lithium vanadium oxide (Li4VO4) (I-4, No. 82); PBEsol; enthalpy of formation -2.1 eV atom⁻¹
nickel arsenide (NiAs) (Cmc21, No. 36); r2SCAN (remark: doubtful: it includes the strain energy of another functional's geometry); enthalpy of formation -0.3 eV atom⁻¹; vs measured: NiAs (hexagonal, P63/mmc): formation enthalpy -72 kJ/mol, or -0.373 eV/atom (298 K)
intermetallic Mn2IrPd (C2/m, No. 12); SevenNet-0 (machine-learned potential) (remark: doubtful: it relaxed to a cell whose proportions differ from the given one's by over 8%); enthalpy of formation 0.0 eV atom⁻¹
As1 B1 Ga1 Sb1 (R3m, No. 160); SevenNet-l3i5 (machine-learned potential); enthalpy of formation 0.1 eV atom⁻¹
Gd2Co2AlAs (P4mm); PET-OMat-S (machine-learned potential); enthalpy of formation -0.6 eV atom⁻¹
lead copper sulfide (PbCu2S2) (I4/mmm, No. 139); PBEsol; enthalpy of formation -0.3 eV atom⁻¹
manganese telluride (MnTe) (Cmcm, No. 63); PET-OMat-S (machine-learned potential) (remark: doubtful: it relaxed to a cell whose proportions differ from the given one's by over 8%); enthalpy of formation -0.1 eV atom⁻¹; vs measured: MnTe (P63/mmc): formation enthalpy -111.3 kJ/mol, or -0.5768 eV/atom (powder, 298 K, calorimetry)
intermetallic Zr2Sn3Al3 (P-4m2, No. 115); PET-OMAD-S (machine-learned potential); enthalpy of formation -0.3 eV atom⁻¹